{"compound": "CaClI", "space_group": "C2/m", "system": "uniaxially strained by -3% along [001]", "method": "r²SCAN+D3(BJ)", "cell volume per atom [Å³/atom]": 33.8}
{"compound": "TiPtNiZn", "space_group": "I-4m2", "method": "HSE", "cell volume per atom [Å³/atom]": 13.5}
{"compound": "α-Si3N4", "method": "evGW@r²SCAN", "calculated energy gap [eV]": 6.82, "observed": "optical gap 5.6 eV (powder, diffuse reflectance edge)"}
{"compound": "Ta5VC3", "space_group": "P3m1", "method": "MACE-MPA-0 (machine-learned potential)", "shear modulus (VRH average) [GPa]": 123.7, "modulus of elasticity (Hill average) [GPa]": 322.6, "C11 [GPa]": 473.7, "C12 [GPa]": 163.9, "C13 [GPa]": 175.8, "C33 [GPa]": 490.2}